Computed values

* Hg2O (Pn-3m): PBE volume per atom 24 Å³ per atom
* cobaltous chloride (#12): r2SCAN+rVV10 volume per atom 21 Å³ per atom; vs experiment: CoCl2 (R-3m): volume = 21.09 Å³/atom (diffraction)
* BST 50/50 (#123), uniaxially strained by -0.5% along [001]: PET-MAD-S 1.6 (machine-learned potential) volume per atom 12 Å³ per atom
* YSc2N3 (P-3m1): MACE-MPA-0 (machine-learned potential) volume per atom 13 Å³ per atom
* Cs2TlScBr6 (Fm-3m): PBE volume per atom 41 Å³ per atom
* GdFeO3-type barium zirconium trisulfide: PBE volume per atom 25 Å³ per atom
* rock-salt RbBr (Fm-3m), at 3 GPa: r2SCAN volume per atom 36 Å³ per atom; vs experiment: RbBr (Fm-3m) at ambient pressure: volume = 40.65 Å³/atom (diffraction)
* C (Fd-3m), +1.2% biaxial strain in the (001) plane: vdW-DF-cx volume per atom 6 Å³ per atom; vs experiment: unstrained C (Fd-3m): volume = 5.67 Å³/atom (313 K, diffraction)
* Hg2MgSTe2 (#44), uniaxially strained by +1% along [100]: MACE-MPA-0 (machine-learned potential) volume per atom 33 Å³ per atom
* Co2Ni3Si10 (Immm), +1.6% uniaxial strain along [010]: PBEsol volume per atom 13 Å³ per atom
* CuAlW2O8 (#3): SevenNet-0 (machine-learned potential) volume per atom 11 Å³ per atom
* SnZn3O4 (#156): PBEsol volume per atom 13 Å³ per atom
* Al5BN6 (#156), at a pressure of 2.5 GPa: PBEsol volume per atom 10 Å³ per atom
* ordered AlAs0.5Sb0.5 (#31): MACE-MPA-0 (machine-learned potential) volume per atom 26 Å³ per atom
* Sr2ZrTiO6 (#38), starting from the Amm2 structure: PBEsol volume per atom 13 Å³ per atom
* Sr3Ti2SnO9 (#123), (001) biaxial strain, ε = +1.5%: rigid-ion Morse (force field) volume per atom 13 Å³ per atom